First-principles data

1T-HfSe2 (P-3m1) | r2SCAN+rVV10 | volume: 25.2 Å³/atom
TiCs₂Cl₆ (Fm3̄m) | DFT (PBEsol) | volume: 29.3 Å³/atom; vs experiment: volume 29.64 Å³/atom (diffraction)
RuTiHfN₃ (P3m1) | PW91 | volume: 10.4 Å³/atom
BiSbO₄ (Cmmm) | rev-vdW-DF2 | volume: 14.6 Å³/atom; vs experiment: BiSbO4 (C2/c): volume 12.86 Å³/atom (293 K, diffraction)
cubic LaAlO3 (Pm-3m), -1.5% uniaxial strain along [111] | TPSS | volume: 10.8 Å³/atom; vs experiment: unstrained LaAlO3 (Pm-3m): volume 11.08 Å³/atom (diffraction)
Ag₃Sb (Pmm2) | DFT-LDA | volume: 18.2 Å³/atom; vs experiment: volume 18.93 Å³/atom (diffraction)
TaNbP2 (Pmm2), +1% uniaxial strain along [100] | PET-OMat-S (machine-learned potential) | volume: 16.1 Å³/atom
cubic SrF₂ | DFT (PBE) | volume: 16.7 Å³/atom; vs experiment: volume 16.26 Å³/atom (diffraction)
Zr₅CP₄ (R3̄m), at 6 GPa | DFT (PBEsol) | volume: 16.3 Å³/atom
Ga₂AlN₂As (I4̄m2) | DFT (PBE) | volume: 14.6 Å³/atom
AlGaTi₂ (P4/mmm) | MACE-MPA-0 (machine-learned potential) | volume: 15.9 Å³/atom
high quartz (SiO₂), -1.2% uniaxial strain along [1-100] | PET-OMat-S (machine-learned potential) | volume: 14.0 Å³/atom; vs experiment: unstrained SiO2 (P6222): volume 13.23 Å³/atom (diffraction)
D022 Al₃Nb | PET-OMAD-S (machine-learned potential) | volume: 15.7 Å³/atom
InCuAu₂ (P4/mmm), +2% biaxial strain in the (001) plane | PET-MAD-S 1.6 (machine-learned potential) | volume: 17.1 Å³/atom
Mn₄Sb₂O₉ (Pbam) | PBE+U | volume: 13.9 Å³/atom
Ti5C2N3 (R-3m) | MACE-MPA-0 (machine-learned potential) | volume: 9.8 Å³/atom
cubic TiSrO₃ (Pm3̄m) | DFT (PBEsol) | volume: 11.9 Å³/atom; vs experiment: volume 11.91 Å³/atom (diffraction)
Sn₂K₂Se₅ (C2/c), at 3 GPa | PET-MAD-S 1.6 (machine-learned potential) | volume: 27.4 Å³/atom
PbSb₂Te₄ (I4̄m2) | PW91 | volume: 35.5 Å³/atom
Mg2TlIn (F-43m) | DFT (PBE) | volume: 25.7 Å³/atom
TiHfSe₄ (P4̄m2), at 4 GPa | DFT (PBE) | volume: 21.7 Å³/atom
LuLaMgO₄ (I4mm), at 1.5 GPa | MACE-MPA-0 (machine-learned potential) | volume: 12.6 Å³/atom
TaBiPb₂O₆ (P4/mmm) | DFT (PBE) | volume: 15.7 Å³/atom
RbOH (Cmcm) | PET-MAD-S 1.6+D3(BJ) (machine-learned potential) | volume: 16.2 Å³/atom
elpasolite YNaCs₂F₆ | DFT (PBE) | volume: 19.4 Å³/atom
BiSbTe (P3m1), +3% uniaxial strain along [1-100] | PET-MAD-S 1.6 (machine-learned potential) | volume: 34.6 Å³/atom
CuAg (P4/mmm), -1.5% uniaxial strain along [001] | r2SCAN meta-GGA | volume: 14.4 Å³/atom
PdSmCd (P6̄2m) | SevenNet-0 (machine-learned potential) | volume: 23.0 Å³/atom
AuSbTe₂ (R3m), -1.5% biaxial strain in the (11-20) plane | PET-OMAD-S (machine-learned potential) | volume: 26.0 Å³/atom
PbLi₂NAs (P4/mmm), +0.5% biaxial strain in the (001) plane | optB88-vdW | volume: 17.2 Å³/atom
ZrHfO₄ (Pmmn) | MACE-MPA-0 (machine-learned potential) | volume: 11.5 Å³/atom
Sn₂GeSi₅ (R3m) | PET-OMat-S (machine-learned potential) | volume: 24.4 Å³/atom